Calculated properties

At the PBE level, Li2CuMn3O8 (C2/m) shows a V/N of 10.1 Å³/atom. According to r2SCAN, Hf4Re5Be3 (#194) has a V/N of 15.8 Å³/atom. At the PBE level, tetragonal scheelite LuNbO4 shows a V/N of 12.2 Å³/atom. At the r2SCAN level, ZnZrF6 (#148) (spin-paired calculation) shows a V/N of 14.6 Å³/atom. At the r2SCAN level, Ag2Se (#62) shows a V/N of 20.4 Å³/atom. In experiments on Ag2Se (P212121), the volume is 19.80 Å³/atom (diffraction). According to r2SCAN+rVV10, CaNi4Sn2 (#140) has a V/N of 16.1 Å³/atom. At the r2SCAN level, CsK3O(NO2)2 (#71) shows a V/N of 20.9 Å³/atom. At the r2SCAN level, GdPt4Cd (F-43m) shows a V/N of 18.2 Å³/atom. According to r2SCAN, NaBiO2 (#15) has a V/N of 15.5 Å³/atom. As measured, NaBiO2 (C2/c) has a volume of 15.60 Å³/atom (diffraction). At the r2SCAN level, BaCdSb (#12) shows a V/N of 32.9 Å³/atom. At the r2SCAN+rVV10 level, CsSn2Cl5 (#140) shows a V/N of 30.0 Å³/atom. Experimentally, it has a volume of 30.91 Å³/atom (diffraction). According to r2SCAN+rVV10, Tl2HgSiTe4 (#125) has a V/N of 31.5 Å³/atom. According to r2SCAN, Eu2BrClF2 (#51) has a V/N of 20.5 Å³/atom. According to vdW-DF2, PtSnI6 (#146) has a V/N of 43.1 Å³/atom. At the r2SCAN level, NiPdO2 (#194) shows a V/N of 10.7 Å³/atom. According to r2SCAN, BaPd2P4 (#139) has a V/N of 20.0 Å³/atom. According to PBE, LaFe2Rh2 (#139) has a V/N of 18.4 Å³/atom. At the r2SCAN level, Li2ZrTiO4 (#119) shows a V/N of 9.6 Å³/atom. According to r2SCAN+rVV10, Zn2Be4V3N9 (#1) has a V/N of 9.5 Å³/atom. At the r2SCAN level, Na2Li2PbO4 (#5) shows a V/N of 11.1 Å³/atom. According to r2SCAN+U, MnO(OH) (#4) has a V/N of 8.4 Å³/atom. Measurements on MnO(OH) (Pnma) find a volume of 8.72 Å³/atom (diffraction). At the r2SCAN+rVV10 level, SiH2Cl2 (Pbcn) shows a V/N of 19.0 Å³/atom. At the r2SCAN+U level, CoCrO3 (#148) shows a V/N of 9.1 Å³/atom. According to r2SCAN+rVV10, AgHgSBr (#144) has a V/N of 25.6 Å³/atom. When AgHgSBr (Pmma) is measured, the volume is 26.49 Å³/atom (diffraction). According to r2SCAN+rVV10, LiBF4 (#148) has a V/N of 10.0 Å³/atom. In the lab, LiBF4 (P3121) shows a volume of 12.67 Å³/atom (200 K, diffraction). At the r2SCAN+U level, FeOF (#61) shows a V/N of 11.7 Å³/atom. At the r2SCAN level, V(OH)F (Pmn21) shows a V/N of 9.4 Å³/atom. At the HSEsol level, Tl2AgI3 (#148) shows a V/N of 33.8 Å³/atom. Measurements on Tl2AgI3 (R-3) find a volume of 34.87 Å³/atom (diffraction). At the PBE level, ScH2 (#64) shows a V/N of 8.9 Å³/atom. In experiments on ScH2 (Fm-3m), the volume is 9.12 Å³/atom (diffraction). According to r2SCAN+U, Co5F12 (#2) has a V/N of 12.7 Å³/atom. According to HSE06, MgH2 (#227) has a V/N of 12.8 Å³/atom. Experimentally, MgH2 (P42/mnm) has a volume of 10.27 Å³/atom (diffraction). At the r2SCAN+U level, Na2Co5O10 (P1) shows a V/N of 11.2 Å³/atom.